First-principles data

compound  space group  case  experimental value  functional  remark  atomic volume [Å³/atom]
trigonal MgSe₂Sn₂Te  P3m1, no. 156  -  -  BEEF-vdW  -  28.7
tetragonal barium manganese cobalt phosphide BaMnCoP₂  I4̄m2, no. 119  -  -  HSE06  doubtful: the cells may be in different spin or electronic states, so their differences needn't come from the stated change  17.6
hexagonal aluminum nickel silicide Al₂NiSi  P6₃/mmc, no. 194  -  -  MACE-MPA-0 (machine-learned potential)  -  14.1
delafossite CuO₂Y  R3̄m, no. 166  -  -  r2SCAN  -  15.3
cubic intermetallic ZnLaYAl  F4̄3m, no. 216  -  -  AM05  -  24.3
orthorhombic Cl₄S₃SeY₄  Fmm2, no. 42  -  -  HSE06+D3  -  27.7
trigonal ordered Hf₀.₇₅Ti₀.₂₅P  P3m1, no. 156  P = 7.5 GPa  -  r2SCAN  -  16.6
1T-hafnium diselenide  -  P = 3 GPa  -  PET-OMat-S+D3(BJ) (machine-learned potential)  -  22.7
rhombohedral Cd₇S₄Te₃  R3m, no. 160  -  -  PET-OMat-S (machine-learned potential)  -  30.2
cubic AsCu₃S₄  P4̄3m, no. 215  -  AsCu3S4 (Pmn21): volume 18.46 Å³/atom (diffraction)  LDA  -  17.4
trigonal Cd₂OS  P3m1, no. 156  P = 2 GPa  -  r²SCANh  -  19.9
rhombohedral ordered InSe₀.₇₅S₀.₂₅  R3m, no. 160  -0.5% uniaxial strain parallel to [112̄0]  -  r²SCAN+D3(BJ)  -  28.7